monoclinic CSi2N4 in P2_1/m, no. 11, under uniaxial strain of -1% in the [010] direction
functional: PBEsol
remark: without LO-TO splitting
highest phonon wavenumber at q = 0 (without LO–TO splitting): 1198 cm^-1

Li5BiO in F-43m
functional: PBEsol
volume: 17.1 Å^3/atom

hexagonal RuPt in P-6m2, no. 187, pressure: 2 GPa
functional: rev-vdW-DF2
near-Fermi-level density of states (DOS, window half-width ≈ 0.2 eV): 1.409 states/eV per atom
average v_F: 3.570 10⁵ m/s

rhombohedral Ca2AlNbS6 in R3, no. 146
functional: PBEsol
remark: doubtful
hole effective mass (harmonic mean over directions): 0.632 m0

monoclinic RuCo3Si8 in C2/m, no. 12, pressure: 10 GPa
functional: PBE
volume: 12.8 Å^3/atom

HfNb2TiC4 in C2/m, -1.5% biaxial strain in the (100) plane
functional: r²SCAN
longest Ti bond length in the first coordination shell: 2.209 Å
out-of-plane strain normal to (100): 0.907 %

KAg2PS4 in I-42m
functional: PBE
D_calc: 3.668 g/cm³
average nearest-neighbor distance: 2.345 Å
unit-cell edge length a: 6.613 Å
lattice parameter c: 8.571 Å
mean bond length between the P site and its 4 nearest neighbours: 2.069 Å
expt.: a = 6.598, c = 8.155 Å (single crystal, 293 K, single-crystal X-ray diffraction)

monoclinic Ge2SiN4 in Cc, no. 9, -1.5% biaxial strain parallel to (010)
functional: PBEsol
volume: 10.6 Å^3/atom

orthorhombic SrFe2Ge2 in Pmmn, no. 59
functional: PBE
ΔH_f: -0.15 eV/atom

cubic MnTe2 in Pa-3, no. 205, under biaxial strain of +3% in the (110) plane, other dimensions fixed
functional: PBE
magnetization M: 1.10 μ_B/atom

rhombohedral In3GaAl4O12 in R3, no. 146, pressure: 5 GPa
functional: revPBE
calculated E_g (direct): 2.994 eV

tetragonal YCo2Ge2 in I4/mmm, no. 139
functional: LDA
volume: 15.0 Å^3/atom

AuGa2 in Fm-3m
functional: optB88-vdW
near-Fermi-level density of states (DOS, window half-width ≈ 0.2 eV): 0.334 states/eV per atom
average v_F: 11.08 10⁵ m/s
Voigt–Reuss–Hill shear modulus: 14.46 GPa
aggregate Young's modulus Y (VRH): 40.46 GPa
C11: 79.76 GPa
C12: 60.04 GPa

triclinic Na4TeO5 in P-1, no. 2, -1.2% biaxial strain parallel to (100)
functional: PET-OMat-S+D3(BJ) (machine-learned potential)
strain energy per atom: 1.662 meV atom⁻¹
average in-plane stress (tensile positive): -1.883 GPa

tetragonal SnCdSe2 in P4/mmm, no. 123, under uniaxial strain of +1.2% in the [001] direction
functional: r²SCAN
remark: doubtful
average v_F: 7.028 10⁵ m/s

orthorhombic Ta2O5 in Pmm2, no. 25
functional: mBJ
calculated bandgap energy: 3.36 eV
expt.: Ta2O5 (phase not stated): band gap 3.9 eV

tetragonal Bi2CoNiO6 in P4mm, no. 99
functional: HSE06
maximum spin magnetic moment on a single atom: 1.157 μ_B

orthorhombic BaAl2TiO6 in Imm2, no. 44
functional: PBE
D_calc: 5.013 g/cm³
average nearest-neighbor distance: 1.955 Å
unit-cell edge length a: 5.589 Å
lattice parameter b: 7.543 Å
lattice parameter c: 5.267 Å
mean bond length between the Ti site and its 5 nearest neighbours: 2.004 Å

Zr2AgCuSi4 in P-4m2, +1% uniaxial strain along [110]
functional: PET-OMat-S (machine-learned potential)
volume: 16.4 Å^3/atom

tetragonal CaIn2Si2 in P4mm, no. 99
functional: r²SCAN
remark: doubtful
near-Fermi-level density of states (DOS, window half-width ≈ 0.2 eV): 0.145 states/eV per atom

NaLiMg2F6 in Amm2, at 10 GPa
functional: r²SCAN
longest Na bond length in the first coordination shell: 2.500 Å
relative volume change: -10.12 %

monoclinic ordered GaP0.5As0.5 in Cm, no. 8, at the lattice parameters of In2PAs
functional: PET-OMat-S+D3(BJ) (machine-learned potential)
bulk modulus B: 20 GPa

triclinic Ga4PAsSb2 in P1, no. 1, under uniaxial strain of +1.5% in the [100] direction
functional: PBE
strain energy per atom: 1.556 meV atom⁻¹
uniaxial tensile stress (negative in compression): 1.334 GPa

tetragonal MnFe5Ni6 in P4/mmm, no. 123, -2% biaxial strain parallel to (001)
functional: PBEsol
out-of-plane strain normal to (001): 1.869 %

rhombohedral ordered Sn0.5Si0.5C in R3m, no. 160
functional: PBEsol+D3
C13: 62.85 GPa
C33: 391.7 GPa
C44: 102.5 GPa

hexagonal ordered Ta0.2Nb0.8N in P-6m2, no. 187, under uniaxial strain of +2% in the [11-20] direction
functional: r²SCAN
near-Fermi-level density of states (DOS, window half-width ≈ 0.2 eV): 0.065 states/eV per atom
strain energy per atom: 6.477 meV atom⁻¹
uniaxial tensile stress (negative in compression): 10.03 GPa

MgSnO2 in P21/m, at 9 GPa
functional: PBE+D3(BJ)
unit-cell edge length a: 4.670 Å
lattice parameter b: 3.332 Å
lattice parameter c: 7.004 Å
D_calc: 5.374 g/cm³
average nearest-neighbor distance: 2.003 Å
mean bond length between the Mg site and its 4 nearest neighbours: 1.974 Å

α-TiO in C2/m, no. 12, +2% biaxial strain parallel to (001)
functional: PBEsol
near-Fermi-level density of states (DOS, window half-width ≈ 0.2 eV): 0.422 states/eV per atom
strain energy per atom: 10.47 meV atom⁻¹
average in-plane stress (tensile positive): 7.726 GPa

GaGe2SbS5, ultrathin sheet
functional: SCAN
remark: doubtful: it includes the strain energy of another functional's geometry
ΔH_f: -0.30 eV/atom

ReTe2 in P-3m1
functional: LDA
magnetization M: 0.30 μ_B/atom

WMo2N3 in P-6m2
functional: PET-MAD-S 1.6 (machine-learned potential)
Voigt–Reuss–Hill shear modulus: 173.2 GPa
aggregate Young's modulus Y (VRH): 437.3 GPa
ΔE vs. P-3m1 order: 3.326 meV atom⁻¹

rhombohedral La2NiZnO6 in R-3, no. 148, under uniaxial strain of -1.5% in the [0001] direction
functional: PBEsol
remark: doubtful
total (electronic + ionic) dielectric constant: 26.5